Simulation summary

According to DFT (r2SCAN), Cu2Sc2Sn (space group P4/mbm) has a theoretical band gap of 0.00 eV.
At the hybrid DFT (HSE06) level, the Ba2MgO6Se (110) surface (space group Fm-3m) (film thickness 8.4 Å) shows a theoretical band gap of 2.71 eV.
According to vdW-DF, Sn2Pb3SeTe4 (space group I4/mmm) has a theoretical band gap of 0.23 eV.
At the hybrid DFT (HSE06) level, the FrH2Na (100) surface (space group P4/nmm) (film thickness 9.0 Å) shows a theoretical band gap of 3.37 eV.
According to DFT-PBEsol, the Cu2La3Ni7 (100) surface (space group C2/m) (film thickness 8.2 Å) has a theoretical band gap of 0.00 eV.
According to HISS+SOC, the Al2LaSc2 (100) surface (space group P4/mbm) (film thickness 12.8 Å) has a theoretical band gap of 0.00 eV.
At the r²SCAN+SOC level, B4Ir4La (space group P4_2/n) shows a theoretical band gap of 0.00 eV.
According to hybrid DFT (HSE06), the Mg2NbPd3 (101) surface (space group P4/mmm) (film thickness 5.6 Å) has a theoretical band gap of 0.00 eV.
According to hybrid DFT (HSE06), the ClF2GeRb (010) surface (space group P2_1/m) (film thickness 15.0 Å) has a theoretical band gap of 4.68 eV.
At the HSE12s level, a thin film exposing the (100) face of FeNi8Pt2 (thickness t ≈ 12 Å (ordered-cell indices)) shows a theoretical band gap of 0.00 eV.
According to DFT (r2SCAN), GaSeTe (space group P1) has a theoretical band gap of 0.99 eV.
At the HSEsol level, In2PAs (space group Pca21) (remark: doubtful: the gap is so narrow that the bands may be crossed or inverted) shows a theoretical band gap of 0.09 eV.
At the rVV10 level, As3PTe6 (space group Cm) (remark: doubtful: the gap is so narrow that the bands may be crossed or inverted) shows a theoretical band gap of 0.02 eV.
According to DFT (r2SCAN), Mo8TaW3 (space group Immm) has a theoretical band gap of 0.00 eV.
At the HISS level, the (110) surface of TiRh5Ga4 (space group P4/mmm) (8.3 Å film) shows a theoretical band gap of 0.00 eV.
At the HISS level, Cd3Gd (space group P6_3/mmc) shows a theoretical band gap of 0.00 eV.
According to HLE16, the Cl5CsPb2 (100) surface (space group Immm) (film thickness 8.7 Å) has a theoretical band gap of 4.47 eV. Experimentally, Cl5CsPb2 (I4/mcm) has an optical gap of 4.27 eV (from a direct Tauc plot, at an unstated temperature, by optical absorption, on a thin single-crystal plate).
At the hybrid DFT (HSE06) level, a thin film exposing the (11-20) face of CIrV2 (ca. 7 Å thick, in the ordered crystal's own setting, outermost Ir sites occupied by Ru) shows a theoretical band gap of 0.00 eV.
According to DD-r²SCANH, zinc sulfide (space group C222) has a theoretical band gap of 2.90 eV. As measured, ZnS (phase not stated) has a band gap of 3.66 eV (300 K, direct).
According to hybrid DFT (HSE06), B4HfTa (space group P6/mmm) has a theoretical band gap of 0.00 eV.
At the optPBE-vdW level, the Ag2CdS2Se2Si (110) surface (space group Fmm2) (film thickness 8.5 Å) shows a theoretical band gap of 0.26 eV.
At the r²SCAN+SOC level, the AlInScY (110) surface (space group F-43m) (film thickness 7.5 Å) shows a theoretical band gap of 0.00 eV.
According to BLYP, AsSbSr2Zn (space group Cmc2_1) has a theoretical band gap of 0.30 eV.
At the HISS level, the (100) surface of KNaGdTaO5 (space group P4/nmm) (11.3 Å film) shows a theoretical band gap of 4.71 eV.